Computed values

Task: estimate the rev-vdW-DF2 result for Ge8SSe7 in Cm.
Answer: volume 23 Å³/atom

Q: What does r²SCAN+rVV10 give for CuO (cupric oxide) in Cmce (-2.4% biaxial strain in the (001) plane)?
A: The volume is 10 Å³/atom.
In experiments on unstrained CuO (C2/c), the volume is 10.13 Å³/atom (diffraction).

Q: What does rev-vdW-DF2 give for AgCuSn2 in P4mm?
A: The volume is 21 Å³/atom.

Q: What does PBE give for NaCl-type lutetium monoselenide?
A: The volume is 22 Å³/atom.
When it is measured, the volume is 21.67 Å³/atom (diffraction).

Q: What does PET-OMAD-S (machine-learned potential) give for PdNi$_{3}$Sn$_{4}$ in Pm (+2% biaxial strain in the (100) plane)?
A: The volume is 17 Å³/atom.

Task: estimate the PBE+D3(BJ) result for Mo$_{4}$S$_{3}$Se$_{4}$Te in Pm.
Answer: volume 19 Å³/atom

Task: estimate the PBE result for W$_{2}$MoSi$_{4}$Ge$_{2}$ in C2 (-3.6% biaxial strain in the (001) plane).
Answer: volume 14 Å³/atom

Task: estimate the GFN1-xTB (tight binding) result for TiO2 in P3121.
Answer: volume 17 Å³/atom
Experimentally, TiO2 (P42/mnm) has a volume of 10.41 Å³/atom (diffraction).

Q: What does PBEsol give for Fe$_{2}$Pt$_{3}$PdNi$_{2}$ in Pmm2?
A: The volume is 13 Å³/atom.

Task: estimate the MACE-MPA-0+D3(BJ) (machine-learned potential) result for AlPS$_{4}$ (aluminum thiophosphate) in I222 (remark: doubtful: it relaxed to a cell whose proportions differ from the given one's by over 8%).
Answer: volume 24 Å³/atom
Experimentally, AlPS4 (P222) has a volume of 23.99 Å³/atom (diffraction).

Task: estimate the rev-vdW-DF2 result for Na4Br3Cl in Pm-3m (at 0.5 GPa).
Answer: volume 25 Å³/atom

Task: estimate the LDA result for simple cubic silicon.
Answer: volume 16 Å³/atom
In experiments on Si (Fd-3m), the volume is 20.02 Å³/atom (298 K, diffraction).

Q: What does PBE give for HfNiSi2 in Pmma (at 12 GPa)?
A: The volume is 14 Å³/atom.

Q: What does PET-MAD-S 1.6 (machine-learned potential) give for Cs$_{3}$La$_{3}$Si$_{2}$I$_{4}$ in Cc?
A: The volume is 44 Å³/atom.

Q: What does PBE+U give for SrNiAlO$_{4}$ in C2?
A: The volume is 14 Å³/atom.

Q: What does PBE give for RuV$_{3}$O$_{8}$ in Cmmm (remark: doubtful)?
A: The volume is 10 Å³/atom.